DFT results

In the lab, BaSn2S3 (P21/m) shows a volume of 26.70 Å³/atom (diffraction). With r²SCAN+rVV10, we obtain for monoclinic BaSn₂S₃ (P2₁/m) a V/N of 26.9 Å^3/atom.

As measured, SrH4P2O6 (P-1) has a volume of 11.73 Å³/atom (diffraction). With r²SCAN+rVV10, we obtain for triclinic SrH₄P₂O₆ (P-1) a V/N of 11.3 Å^3/atom.

Calculations on monoclinic Bi₂AsS₂ (C2/m) with r²SCAN+rVV10 yield a V/N of 25.7 Å^3/atom.

With r²SCAN+rVV10, we obtain for monoclinic Mg₂Sn₂AsP₃ (C2) a V/N of 25.4 Å^3/atom.

In the lab, LiBeBO3 (P-1) shows a volume of 8.54 Å³/atom (293 K, diffraction). With r2SCAN meta-GGA, we obtain for triclinic LiBeBO₃ (P-1) a V/N of 8.4 Å^3/atom.

Experiment gives CaSc2O4 (Pnma) a volume of 12.20 Å³/atom (diffraction). Calculations on orthorhombic CaSc₂O₄ (Cmcm) with r2SCAN meta-GGA yield a V/N of 11.8 Å^3/atom.

Calculations on Zr3As2 (Pnma) with r2SCAN meta-GGA yield a V/N of 20.2 Å^3/atom.

Calculations on Sr2ZnSnO5 (Cmc21) with r2SCAN meta-GGA yield a V/N of 13.7 Å^3/atom.

With r2SCAN meta-GGA, we obtain for tetragonal Na₂PdH₄ (I4/mmm) a V/N of 12.9 Å^3/atom.

With r²SCAN+U, we obtain for rhombohedral Ba₇Fe(BO₃)₆ (R-3) a V/N of 14.8 Å^3/atom.

With r²SCAN+U, we obtain for orthorhombic Sr₂YFe₂AlO₇ (Ima2) a V/N of 13.4 Å^3/atom.

As measured, Ba2CaWO6 (I4/m) has a volume of 14.76 Å³/atom (diffraction). Calculations on Ba2CaWO6 (Fm-3m) with r2SCAN meta-GGA yield a V/N of 14.8 Å^3/atom.

With r2SCAN meta-GGA, we obtain for monoclinic ScSnF₇ (P2₁) a V/N of 13.2 Å^3/atom.

Calculations on rhombohedral Bi₆SiTe₁₀ (R-3m) with r²SCAN+rVV10 yield a V/N of 33.7 Å^3/atom.

Calculations on tetragonal Sr₃Cu₂Fe₂O₅Se₂ (I4/mmm) with r2SCAN meta-GGA yield a V/N of 15.1 Å^3/atom.

With r²SCAN+rVV10, we obtain for Sr5Se4S (I4/mmm) a V/N of 29.8 Å^3/atom.

Measurements on Sc6OsTe2 (P-62m) find a volume of 21.63 Å³/atom (diffraction). With r2SCAN meta-GGA, we obtain for Sc6OsTe2 (P-62m) a V/N of 22.2 Å^3/atom.

Calculations on Zn2Ni11O13 (Immm) with r²SCAN+U yield a V/N of 9.2 Å^3/atom.

Calculations on trigonal ErCrTeO₆ (P-31c) with r²SCAN+U yield a V/N of 12.1 Å^3/atom.

Experimentally, Ba2Fe2OS2F2 (I4/mmm) has a volume of 18.03 Å³/atom (diffraction). Calculations on tetragonal Ba₂Fe₂OS₂F₂ (I4/mmm) with r2SCAN meta-GGA yield a V/N of 18.0 Å^3/atom.

In the lab, FeP2O6 (C2/c) shows a volume of 12.09 Å³/atom (295 K, diffraction). With r²SCAN+U, we obtain for monoclinic FeP₂O₆ (C2/c) a V/N of 12.2 Å^3/atom.

In experiments on Ag3SI (R3), the volume is 23.27 Å³/atom (diffraction). With r2SCAN meta-GGA, we obtain for rhombohedral Ag₃SI (R3) a V/N of 23.6 Å^3/atom.

With r²SCAN+U, we obtain for tetragonal Sr₃CrO₅ (I4/mcm) a V/N of 14.8 Å^3/atom.

Calculations on CaSiF6 (Fm-3m) with r2SCAN meta-GGA yield a V/N of 15.2 Å^3/atom.

Calculations on triclinic BaGa₂SiS₆ (P1) with r2SCAN meta-GGA yield a V/N of 23.2 Å^3/atom.

Calculations on monoclinic AgRhS₂ (P2₁/m) with r2SCAN meta-GGA yield a V/N of 19.3 Å^3/atom.

With r2SCAN meta-GGA, we obtain for Cs3MnO3 (P-1) a V/N of 23.6 Å^3/atom.

In experiments on NaSbO3 (R-3), the volume is 12.92 Å³/atom (diffraction). Calculations on brizziite (NaSbO₃) with r2SCAN meta-GGA yield a V/N of 13.0 Å^3/atom.

With r2SCAN meta-GGA, we obtain for Ag6ZnF12 (R-3) a V/N of 14.2 Å^3/atom.

Calculations on WMo2Se6 (P-6m2) with r²SCAN+rVV10 yield a V/N of 21.3 Å^3/atom.

In the lab, Th2SbN2 (I4/mmm) shows a volume of 22.25 Å³/atom (diffraction). Calculations on tetragonal Th₂SbN₂ (I4/mmm) with r2SCAN meta-GGA yield a V/N of 22.8 Å^3/atom.

With r²SCAN+U, we obtain for orthorhombic Na₅MnO₄ (Pmn2₁) a V/N of 13.4 Å^3/atom.